First-principles data

At the DFT (PBEsol) level, Pb2ZrSnO6 (space group Amm2) shows a CBM effective mass of 0.33 mₑ. According to DFT-LDA, SnHfSi₂O₈ (space group Pmmm) has a CBM effective mass of 0.52 mₑ. At the DFT (PBEsol) level, cubic BaSnO3 (space group Pm-3m) shows a CBM effective mass of 0.16 mₑ. In the lab, BaSnO3 (Pm-3m) shows an electron mass of 0.4 m_e (film, 298 K, La-doped, epitaxial on (001) SrTiO3, from thermopower vs carrier density). According to DFT (PBEsol), ScCu₃In₂O₆ (space group C2/m) (+1% uniaxial strain along [010]) has a CBM effective mass of 0.54 mₑ. At the DFT (PBEsol) level, tetragonal PbTiO3 (space group P4mm) (remark: doubtful) shows a CBM effective mass of 0.77 mₑ. According to TPSS, ScPb₂NbO₆ (space group Pmm2) (-1.6% uniaxial strain along [010]) (remark: doubtful) has a CBM effective mass of 0.90 mₑ. At the PBE+U level, KLiMn₃O₆ (space group C2) (at 12 GPa) shows a CBM effective mass of 2.05 mₑ. According to PBE+D3(BJ), P₂TeO₈ (space group C2/m) has a CBM effective mass of 0.70 mₑ. At the DFT (PBEsol) level, α-Al₂O₃ (space group R-3c) shows a CBM effective mass of 0.38 mₑ. According to AM05, LaLuAl2O6 (space group R32) has a CBM effective mass of 1.79 mₑ. At the DFT (PBE) level, Ba₃Hf₂TiO₉ (space group P-3m1) shows a CBM effective mass of 0.68 mₑ. At the DFT (PBE) level, Sn₃GeSi₂N₈ (space group Pm) (-1% uniaxial strain along [001]) shows a CBM effective mass of 0.24 mₑ. According to DFT (PBEsol), rhombohedral perovskite BiAlO₃ has a CBM effective mass of 0.40 mₑ. According to DFT (PBEsol), CsKCl₂ (space group Cmcm) has a CBM effective mass of 0.43 mₑ. According to DFT (PBE), a two-dimensional structure of BiSBr (-0.75% biaxial strain in its plane) has a CBM effective mass of 0.15 mₑ. According to DFT (PBE), Li₇NbO₆ (space group R3) (+3% biaxial strain in the (10-10) plane, other dimensions held) (remark: doubtful) has a CBM effective mass of 2.57 mₑ. At the SCAN level, Ba2HfZrO6 (space group P4/mmm) (-2.4% biaxial strain in the (110) plane) shows a CBM effective mass of 0.49 mₑ. According to GFN1-xTB (tight binding), PbSi4C5 (space group R3m) (+1.2% biaxial strain in the (0001) plane) has a CBM effective mass of 0.43 mₑ. According to DFT (r2SCAN), InGaO3 (space group Cm) (+2% uniaxial strain along [010]) has a CBM effective mass of 0.21 mₑ. According to DFT (PBEsol), Zn2InGaO5 (space group P63/mmc) has a CBM effective mass of 0.19 mₑ. In the lab, it shows an electron mass of 0.2 m_e (Seebeck coefficient against carrier density). At the DFT (PBEsol) level, Ta₂O₅ (space group Pmmn) (+2.25% uniaxial strain along [010], other dimensions held) shows a CBM effective mass of 0.42 mₑ. At the r2SCAN+rVV10 level, Sn₂BiNbO₆ (space group Pmm2) shows a CBM effective mass of 0.62 mₑ. At the mBJ level, TiO₂ (space group P3₂21) shows a CBM effective mass of 1.30 mₑ. In experiments on TiO2 (anatase, I41/amd), the electron mass is 1 m_e (single crystal). At the DFT-LDA level, Zn₂TeSe (space group P3m1) shows a CBM effective mass of 0.07 mₑ.